Q: What does r²SCAN give for stannite Cu2CdSnSe4 (I-42m) (+1% uniaxial strain along [110])?
A: The cell parameter a is 5.886 Å, the lattice parameter c is 11.39 Å, the D_calc is 5.672 g/cm^3, the mean nearest-neighbor separation is 2.475 Å, the minimum first-shell coordination distance d_min of Sn is 2.583 Å and the distance from Sn to its farthest first-shell neighbor is 2.587 Å.
When unstrained Cu2CdSnSe4 (stannite, I-42m) is measured, a = 5.831, c = 11.394 Å (300 K). When unstrained Cu2CdSnSe4 (tetragonal, I-42m) is measured, the density is 5.78 g/cm³ (calculated from lattice parameters, X-ray).

Task: estimate the PBEsol result for a sheet of CrTe2 (remark: not the ground state).
Answer: N(E) within ~0.2 eV of E_F 0.625 states/eV per atom, spin polarization around the Fermi energy 70.44 % and largest single-site spin moment (m_max) 2.458 Bohr magnetons

Task: estimate the CHGNet 0.3.0 (machine-learned potential) result for Ni4SiGeO8 (F-43m, #216) (-3% biaxial strain parallel to (001)).
Answer: volume per atom 9.7 Å^3/atom

Q: What does r²SCAN give for SnGe2SiO8 (Imm2, #44) (P = 12 GPa)?
A: The computed energy band gap is 3.15 eV.

Task: estimate the PBE result for Zr4Mo5Fe3 (C2/m, #12) (+1% uniaxial strain parallel to [010]).
Answer: distance from Fe to its farthest first-shell neighbor 2.639 Å and average transverse strain -0.340 %

Task: estimate the r2SCAN+rVV10 result for SnHfO3 (R-3) (-3% biaxial strain in the (0001) plane).
Answer: cell parameter a 5.204 Å, lattice parameter c 20.87 Å, D_calc 7.026 g/cm^3, mean nearest-neighbor separation 2.064 Å, minimum first-shell coordination distance d_min of Sn 2.126 Å and distance from Sn to its farthest first-shell neighbor 2.126 Å

Q: What does PBE give for BaCuNiP2 (I-4m2, #119)?
A: The heat of formation is -0.64 eV per atom.

Q: What does PBE give for BaPbSn2O6 (P4/mmm, #123)?
A: The heat of formation is -1.76 eV per atom.

Q: What does SevenNet-0 (machine-learned potential) give for MnVSb2 (P-3m1, #164)?
A: The stiffness matrix element C44 is 61.57 GPa and the Hill-averaged Poisson ratio is 0.376.

Task: estimate the PBE result for HfSnO4 (P-42_1m, #113).
Answer: computed lowest direct bandgap 2.442 eV

Task: estimate the PBE result for silver(I) bromide (Fm-3m, #225) (in the unit cell of AgCl) (remark: without LO-TO splitting).
Answer: ω_max(Γ) 110 cm⁻¹
Experiment gives unstrained AgBr (Fm-3m) a highest zone-centre phonon of 85 cm⁻¹ (25 K, far-infrared reflection).

Task: estimate the PET-OMAD-S (machine-learned potential) result for a two-dimensional structure of ZrSSe.
Answer: heat of formation -1.45 eV per atom

Task: estimate the PBEsol result for HfVO4 (Cmmm, #65) (+3% biaxial strain parallel to (001)).
Answer: volume per atom 11.4 Å^3/atom

Q: What does PBE give for CsCl-type TlBr (Pm-3m)?
A: The D_calc is 7.095 g/cm^3, the mean nearest-neighbor separation is 3.509 Å, the cell parameter a is 4.052 Å and the mean distance between the bromine site and the 8 closest atoms is 3.509 Å.
In experiments on TlBr (Pm-3m), the density is 7.557 g/cm³ (cubic, 290.3 K) and a = 3.97 Å (CsCl type, 298 K).

Q: What does PET-MAD-S 1.6 (machine-learned potential) give for LaY4N5 (R-3m, #166)?
A: The isotropic shear modulus μ (Hill approximation) is 108.4 GPa, the Hill-averaged Young's modulus is 260.2 GPa, the stiffness matrix element C11 is 288.5 GPa, the stiffness matrix element C12 is 73.60 GPa, the stiffness matrix element C13 is 72.46 GPa and the stiffness matrix element C33 is 289.3 GPa.

Q: What does PBEsol give for TiSi4C5 (R3m, #160) (-1% biaxial strain parallel to (0001))?
A: The volume per atom is 10.7 Å^3/atom.

Q: What does PBE+U give for Na3Gd3ZnSb4 (Cmc2_1, #36)?
A: The cell parameter a is 10.15 Å, the cell parameter along the b axis is 17.56 Å and the lattice parameter c is 7.056 Å.

Task: estimate the EAM (force field) result for W2Ta (P-3m1, #164).
Answer: frequency of the lowest Γ-point optical mode (negative values denote imaginary frequencies) 112.4 cm⁻¹

Task: estimate the MACE-MPA-0 (machine-learned potential) result for Tl2BiAsSnS6 (P3, #143).
Answer: frequency of the lowest Γ-point optical mode (negative values denote imaginary frequencies) 29.92 cm⁻¹

Task: estimate the LDA result for Ge2SSe (Pmn2_1, #31) (-1% uniaxial strain parallel to [100]).
Answer: computed energy band gap 0.71 eV
Measurements on unstrained Ge2SSe (alloy, Pnma) find a band gap of 1.28 eV (optical absorption).

Task: estimate the PBEsol result for indium (R-3m, #166).
Answer: D_calc 7.430 g/cm^3, mean nearest-neighbor separation 3.142 Å, cell parameter a 3.515 Å, lattice parameter c 7.196 Å and mean distance between the indium site and the 6 closest atoms 3.142 Å
As measured, In (face-centred tetragonal, I4/mmm) has a density of 7.3 g/cm³ (293.2 K).

Task: estimate the BLYP result for MoSi7C8 (R3m) (at 4 GPa).
Answer: N(E) within ~0.4 eV of E_F 0.141 states/eV per atom

Q: What does PBEsol give for a sheet of GeSb2Te4 (remark: doubtful)?
A: The ionization potential is 5.05 eV.

Q: What does PBE give for GdErV2O8 (I-4m2, #119) (shear strain of +1.2% between the [110] and [001] directions)?
A: The mean nearest-neighbor separation is 1.822 Å, the minimum first-shell coordination distance d_min of O is 1.716 Å and the distance from O to its farthest first-shell neighbor is 1.722 Å.

Q: What does PBE give for GaAlN2 (Pmn2_1, #31) (+1.6% biaxial strain parallel to (001))?
A: The distance from Ga to its farthest first-shell neighbor is 2.001 Å and the strain along the (001) plane normal is -0.759 %.

Q: What does SCAN give for RhAgCd2 (Fm-3m) (on the lattice of AuAgCd2)?
A: The N(E) within ~0.2 eV of E_F is 0.462 states/eV per atom and the average band velocity magnitude at E_F is 7.261 10⁵ m/s.

Task: estimate the PET-MAD-S 1.6 (machine-learned potential) result for Au5Pd3Sn8 (P-3m1) (-0.75% biaxial strain in the (0001) plane).
Answer: strain energy per atom 1.103 meV/atom and average in-plane stress (tensile positive) -1.060 GPa

Task: estimate the PBEsol+D3(BJ) result for CaCdS2O8 (Amm2).
Answer: heat of formation -1.89 eV per atom

Task: estimate the LDA result for V3Pt (Pm-3n, #223).
Answer: heat of formation -0.44 eV per atom

Task: estimate the PBEsol result for wurtzite CdS (P63mc) (-1.2% biaxial strain in the (0001) plane).
Answer: cell parameter a 4.080 Å, lattice parameter c 6.797 Å, D_calc 4.896 g/cm^3, mean nearest-neighbor separation 2.514 Å, minimum first-shell coordination distance d_min of Cd 2.514 Å and distance from Cd to its farthest first-shell neighbor 2.522 Å
As measured, unstrained CdS (hexagonal, P63mc) has a = 4.137, c = 6.716 Å and a density of 4.82 g/cm³ (298 K).

Task: estimate the rigid-ion Morse (force field) result for strontium dialuminate (C2/c, #15) (uniaxial strain ∥ [100]: -3.6%, transverse dimensions constant).
Answer: strain energy per atom 8.771 meV/atom and axial stress under uniaxial loading (tensile positive) -6.418 GPa

Task: estimate the MS2 result for NbWMo2Ge8 (Pmmm, #47).
Answer: N(E) within ~0.4 eV of E_F 0.275 states/eV per atom